ordered Cd0.8Hg0.2Se0.2Te0.8 (No. 82) by PET-OMat-S+D3(BJ) (machine-learned potential) -> polycrystalline shear modulus in the Voigt-Reuss-Hill approximation 12.49 GPa, Young's modulus (Voigt–Reuss–Hill average) 34.02 GPa, C11 54.56 GPa, C12 32.46 GPa, C13 36.58 GPa, C33 50.27 GPa
MgCu4Bi (F-43m), Mn substituting for Cu, 1 in 16 by PET-OMat-S (machine-learned potential) -> substitution energy 0.6 eV
Sr2Pt3ZnGe4 (No. 21), In atom occupying a Ge lattice site (site 3 of 3), 1 out of 12 by PET-MAD-S 1.6 (machine-learned potential) -> substitution energy -0.1 eV
PdAu3Sn6(001) surface (No. 14), 4.8 Å slab by r2SCAN -> vacuum work function 4.5 eV
Zr3NbTa2Au4 (No. 38) by r2SCAN+SOC -> average DOS within approximately ±0.4 eV of the Fermi level 0.775 states/eV per atom
orthorhombic MgGeN2, Cd atom occupying a Ge lattice site, 1 out of 8 by DD-r2SCANH -> computed largest gap near EF 2.272 eV, computed ε(lowest unoccupied) − ε(highest occupied) 1.338 eV, total spin moment ms of the cell 2 μB, maximum atom-resolved spin moment 0.458 μB [measured: MgGeN2 (Pna21): band gap 4.28 eV (film, optical transmittance)]
Ti4GaC2S (No. 187) by r2SCAN -> average DOS within approximately ±0.4 eV of the Fermi level 0.325 states/eV per atom
fcc Ni, Mg at a substitutional site, 1 out of 27 by BEEF-vdW -> average DOS within approximately ±0.4 eV of the Fermi level 1.486 states/eV per atom, spin polarization near EF -67.99 %, total spin moment ms of the cell 15.3 μB, maximum atom-resolved spin moment 0.653 μB
Sn3Ge2Si (No. 119) by r2SCAN+D3(BJ) -> formation energy per atom 0.1 eV atom⁻¹
WAl5 (No. 15), Ta atom occupying a W lattice site, 1 out of 6 by r2SCAN+SOC -> average DOS within approximately ±0.4 eV of the Fermi level 0.227 states/eV per atom
AgCuHgSiS4(100) surface (No. 82), 5.5 Å slab by r2SCAN -> electron affinity (EA) 4.7 eV
Pt2In3 (No. 164), Fe atom occupying an In lattice site (6-fold site), 1 out of 18 by r2SCAN (remark: doubtful) -> substitution energy 1.0 eV